Calculations on SnSiO4 (Cmmm) with GW (G₀W₀@PBE) yield a theoretical minimum vertical band gap of 4.145 eV.

Calculations on zinc-blende ZnS (F-43m) (+2% biaxial strain in the (001) plane, other dimensions held) with DFT-HSE06 yield a theoretical minimum vertical band gap of 3.256 eV. When unstrained ZnS (sphalerite, F-43m) is measured, the band gap is 3.67 eV.

Calculations on ZB gallium arsenide ((001) biaxial strain, ε = -2%) with DFT-HSE06 yield a theoretical minimum vertical band gap of 1.507 eV. As measured, unstrained GaAs (F-43m) has a band gap of 1.42 eV (300 K, bulk).

With PBE+rVV10L, we obtain for brucite MgH2O2 (P-3m1) (+1% uniaxial strain along [11-20], other dimensions held) a theoretical minimum vertical band gap of 4.234 eV.

Calculations on defect chalcopyrite zinc gallium telluride (I-4) with PBE+D4 yield a theoretical minimum vertical band gap of 1.348 eV. Experimentally, it has a band gap of 1.35 eV (defect chalcopyrite, 298 K, structure uncertain).

With PBE+D4, we obtain for periclase (magnesium oxide) (sheared by +4.5% between the [110] and [001] axes) a theoretical minimum vertical band gap of 4.111 eV. Measurements on unstrained MgO (Fm-3m) find a band gap of 7.8 eV.

Calculations on YScGaN3 (P3m1) with PBEsol0 yield a theoretical minimum vertical band gap of 3.627 eV.

Calculations on boron nitride (F-43m) (uniaxially strained by -3% along [110]) with GW (G₀W₀@PBE) yield a theoretical minimum vertical band gap of 10.53 eV. Experiment gives BN (hexagonal (layered), P63/mmc) a smallest direct gap of 6.42 eV (film, 300 K, photocurrent excitation spectroscopy).

With rSCAN, we obtain for antifluorite sodium selenide (uniaxially strained by +1.5% along [001]) a theoretical minimum vertical band gap of 2.571 eV.

Calculations on Al3AsSb2 (P3m1) (uniaxially strained by +3% along [0001]) with GW (G₀W₀@LDA) yield a theoretical minimum vertical band gap of 0.696 eV.

With LAK, we obtain for anatase (titanium dioxide) a theoretical minimum vertical band gap of 3.081 eV. Measurements on it find a smallest direct gap of 3.5 eV (anatase).

With mBJ, we obtain for CaMg2Sb2 (P-3m1) ((0001) biaxial strain, ε = -1%) a theoretical minimum vertical band gap of 2.180 eV.